Simulation summary

Task: estimate the PBE result for a (11-20)-oriented surface of trigonal SnGe₂SeTe₂ [#156] (6.4 Å thick film) (remark: doubtful: the cell's symmetry or starting geometry may have kept it from a lower structure).
Answer: electron affinity 4.2 eV

Task: estimate the PET-OMat-S+D3(BJ) (machine-learned potential) result for the point defect In(Ge) in orthorhombic MgGa₂GeN₄ [#25] (ε_biaxial = +2%, strain plane (001) in the ordered-cell basis, doping level 1/4).
Answer: ΔE_sub 1.8 eV

Task: estimate the rSCAN result for a 2D sheet of 3R-molybdenum ditelluride (1L nanosheet).
Answer: electron affinity 3.9 eV
When MoTe2 (P63/mmc) is measured, the electron affinity is 4.14 eV (film, 5.6 nm, UPS valence edge combined with the Tauc gap).

Task: estimate the r2SCAN result for a neutral H interstitial in TiVO4 [P-421m] (24-atom cell).
Answer: DOS within ~0.4 eV of EF 0.274 states/eV per atom, DOS spin polarization near EF 99.60 %, total magnetic moment per cell 5 μ_B and largest atomic spin magnetic moment 0.986 μ_B

Task: estimate the PBEsol result for rutile iridium oxide.
Answer: lattice parameter a 4.472 Å, c 3.154 Å, density 11.81 g/cm3, average nearest-neighbor distance 1.953 Å and shortest interatomic distance 1.953 Å
Experiment gives IrO2 (P42/mnm) a = 4.498, c = 3.154 Å (tetragonal) and a density of 11.7 g/cm³.

Q: What does PBE give for the point defect Ga(Si) in hexagonal tungsten disilicide (1 out of 18)?
A: The calculated energy separation between the highest filled and lowest empty states is 0.000 eV.

Task: estimate the PBEsol result for the point defect V(As)[0] in tetragonal ordered AlSb₀.₅As₀.₅ [#115] (32 atoms/cell).
Answer: mean outward displacement of first-shell atoms from the defect site -0.342 Å and largest host-atom relaxation distance 0.545 Å

Task: estimate the PBE result for tetragonal lanthanum palladium antimonide (LaPd₂Sb₂) [#129].
Answer: atomic volume 23 Å^3/atom

Task: estimate the PBEsol result for NaAgCl2 [P4/mmm].
Answer: lattice parameter a 3.891 Å and c 5.487 Å

Q: What does PBE give for Ge substituting for Si in ZrCuSiAs [P4/nmm] (under +2% of biaxial strain in the (001) plane (on the ordered crystal's own axes), 25% Ge)?
A: The DOS within ~0.4 eV of EF is 0.209 states/eV per atom.

Task: estimate the PBEsol result for the point defect Ca(Ba) in hexagonal barium gold arsenide (BaAuAs) [#194] (1 out of 8).
Answer: lattice parameter a 4.526 Å, c 8.897 Å, average nearest-neighbor distance at the 12-coordinate dopant site 3.376 Å and relative change in volume per atom -2.047 %

Q: What does PBE give for a (10-11)-oriented surface of trigonal calcium aluminum germanide (CaAl₂Ge₂) [#164] (9.7 Å thick film) (remark: doubtful)?
A: The DOS within ~0.2 eV of EF is 0.070 states/eV per atom.